Simulation summary

With HSE06 hybrid DFT, we obtain for tetragonal Y3Au2In (space group P4/mmm) (+2% biaxial strain parallel to (100), zero out-of-plane strain) a lowest optical phonon at the zone centre (negative if imaginary) of 40.89 cm⁻¹.
Calculations on tetragonal CaLaCeZn (space group I4/mmm) with DFT (PBEsol) yield a calculated band gap of 0.00 eV.
With r2SCAN meta-GGA, we obtain for tetragonal ordered Sn0.3Si0.7 (space group I-4m2) (under uniaxial strain of +3% in the [110] direction) a lowest optical phonon at the zone centre (negative if imaginary) of 40.53 cm⁻¹.
Measurements on Ga0.25Al0.75N (alloy, P63mc) find a band gap of 5.2 eV (film, doped, 295 K, photoluminescence). Calculations on cubic ordered Ga0.25Al0.75N (space group P-43m) (under 20 GPa pressure) with r2SCAN meta-GGA yield a calculated smallest direct gap of 4.087 eV.
Calculations on trigonal CaLi2S2 (space group P-3m1) with r2SCAN+D3(BJ) yield a volume of 18.0 Å³ per atom.
With EAM (force field), we obtain for tetragonal PdPt5Cu2 (space group I4/mmm) a bulk modulus of 256 GPa.
With DFT (PBEsol), we obtain for tetragonal Y3PdAg2 (space group P4/mmm) (under 1 GPa pressure) (remark: without LO-TO splitting) a highest zone-center phonon frequency of 167 cm⁻¹.
Calculations on V3Se (space group Pm-3n) with PET-OMat-S (machine-learned potential) (remark: without LO-TO splitting) yield a highest zone-center phonon frequency of 286 cm⁻¹.
With BEEF-vdW, we obtain for triclinic Cu2ZnGeTe2Se2 (space group P1) an energy of mixing from Cu2ZnGeTe4 and Cu2ZnGeSe4 in the I-4 structure of 9.977 meV/atom.
Calculations on monoclinic NbTa2C3 (space group C2/m) with TM yield a volume of 11.1 Å³ per atom.
Calculations on hexagonal Cd5Zn (space group P-6m2) with LAK (remark: doubtful: it relaxed to a cell whose proportions differ from the given one's by over 8%) yield a density of states within about 0.2 eV of the Fermi level of 0.217 states/eV per atom.
Calculations on Mg3PI3 (space group Pm) with GLLB-SC yield a mean electron effective mass of 0.27 electron masses.
Calculations on rhombohedral GaAlO3 (space group R3c) with PET-OMat-S (machine-learned potential) yield a mean lattice thermal conductivity at 300 K of 13.31 W/(m K), a lattice thermal conductivity across the c axis at 300 K of 12.34 W/(m K), a lattice thermal conductivity along the c axis at 300 K of 15.25 W/(m K) and a mean lattice thermal conductivity at 300 K with a single isotope of each element of 13.41 W/(m K).
With PET-MAD-S 1.6+D3(BJ) (machine-learned potential), we obtain for orthorhombic Y4Se3SCl4 (space group Fmm2) (applied [100]–[001] shear of +1.5%) an energy relative to the unstrained cell of 0.127 meV/atom and a shear stress of 0.101 GPa.
Calculations on tetragonal Cs5AgCl4 (space group I4/mmm) (under uniaxial strain of -1.6% in the [001] direction) with r2SCAN meta-GGA yield a lowest optical phonon at the zone centre (negative if imaginary) of 13.77 cm⁻¹.
Experiment gives CdSiO3 (P21/c) a band gap of 5.1 eV (powder, 10 K, synchrotron UV-VUV luminescence excitation edge). Calculations on rhombohedral cadmium metasilicate (space group R-3) with DFT (PBEsol) yield a calculated smallest direct gap of 2.615 eV.
With HSE06 hybrid DFT, we obtain for L12 ZrIr3 (space group Pm-3m) a calculated band gap of 0.00 eV.
Calculations on monoclinic ordered In0.625Al0.375P (space group Cm) with HSE06 hybrid DFT yield a formation energy of -0.47 eV per atom.
With r2SCAN meta-GGA, we obtain for rhombohedral Pb7S2SeTe4 (space group R3m) a volume of 31.6 Å³ per atom.
With r2SCAN+SOC, we obtain for tetragonal V4MoAl (space group P4/mmm) a volume of 13.9 Å³ per atom.
Calculations on rhombohedral RbK2LuBr6 (space group R3) with r2SCAN meta-GGA yield a mean electron effective mass of 0.39 electron masses.
Calculations on monoclinic HfTaVC2 (space group C2) with WC yield a density of states within about 0.4 eV of the Fermi level of 0.369 states/eV per atom.
With PET-MAD-S 1.6 (machine-learned potential), we obtain for monoclinic SnGe5S2Te4 (space group Cm) a formation energy of -0.11 eV per atom.
With vdW-DF3-opt1, we obtain for monoclinic ordered GeS1.5Se0.5 (space group Cm) a formation energy of -0.33 eV per atom.
With HSE06 hybrid DFT, we obtain for Mg2CdZn2O5 (space group R3m) a mean electron effective mass of 0.31 electron masses.
Calculations on tetragonal Sc4SbS4 (space group I4/m) with DFT (PBEsol) yield an elastic constant C44 of 37.97 GPa, a Poisson's ratio (Hill average) of 0.264, a longitudinal speed of sound in a polycrystal of 5.855 km/s, a transverse speed of sound in a polycrystal of 3.317 km/s and an elastic Debye temperature of 401.8 K.
Calculations on orthorhombic TlLiCu2Br4 (space group I222) with HSE06 hybrid DFT (remark: without LO-TO splitting) yield a highest zone-center phonon frequency of 298 cm⁻¹.
Calculations on V2Pd (space group P4/nmm) (at 6 GPa) with HSE06 hybrid DFT (remark: doubtful: the k-mesh, or the interpolation on it, may be too coarse; without LO-TO splitting) yield a highest zone-center phonon frequency of 366 cm⁻¹.
With HSE06 hybrid DFT, we obtain for tetragonal RuAgZn2 (space group P4/mmm) a lowest optical phonon at the zone centre (negative if imaginary) of 107.1 cm⁻¹.
Calculations on C40 tungsten disilicide (under uniaxial strain of +1.6% in the [11-20] direction) with DFT (PBEsol) yield an energy relative to the unstrained cell of 4.042 meV/atom and a uniaxial stress, positive in tension of 5.989 GPa.
Calculations on LaPd2Pt2Ag (space group Imm2) with HSEsol yield a volume of 17.9 Å³ per atom.
With DFT (PBEsol), we obtain for trigonal Ta2TiWC2 (space group P3m1) a density of states within about 0.2 eV of the Fermi level of 0.238 states/eV per atom, a Drude plasma energy (mean over directions) of 1.786 eV, a Drude plasma energy (in the basal plane) of 1.959 eV, a Drude plasma energy (along c) of 1.376 eV, a resistivity times mean free path, ρλ (mean over directions) of 47.12 10⁻¹⁶ Ω m² and a resistivity times mean free path, ρλ (in the basal plane) of 40.26 10⁻¹⁶ Ω m².